| Compound | Space group | System | Method | Remark | Result | lab value |
|---|---|---|---|---|---|---|
| Al$_2$Ge$_2$O$_7$ | C2/m, No. 12 | at 9 gigapascals | DFT-LDA | doubtful | hole mass (harmonic mean over directions) 1.849 m_e | - |
| LiFeC2O6 | R-3 | - | AM05 | not the ground state | largest spin moment on one atom 4.021 μB | - |
| B20 CoGe | P213 | +0.75% biaxial strain in the (111) plane | r2SCAN meta-GGA | - | volume 12.1 Å³ per atom | - |
| CuInS$_2$ (copper indium disulfide) | Fdd2, No. 43 | ordered, space group I-42d | r2SCAN meta-GGA | - | volume 21.2 Å³ per atom | CuInS2 (I-42d): volume = 21.20 Å³/atom (diffraction) |
| RbBrF$_2$ | R-3m, No. 166 | - | DFT (PBEsol) | - | lowest optical phonon at the zone centre (negative if imaginary) 65.75 cm⁻¹ | - |
| SnAgAu$_4$ | Cmmm, No. 65 | - | r2SCAN meta-GGA | - | energy of formation -0.03 eV per atom | - |
| IrAgNi2Al4 | I4mm | - | r²SCAN-L | - | density of states within about 0.2 eV of the Fermi level 0.433 states/eV per atom | - |
| Mo$_4$TaCo | Cmmm, No. 65 | lattice fixed to that of TiTaMo$_4$ | DFT (PBEsol) | - | density of states within about 0.2 eV of the Fermi level 1.042 states/eV per atom; spin polarisation near the Fermi level 8.76 %; largest spin moment on one atom 1.472 μB | - |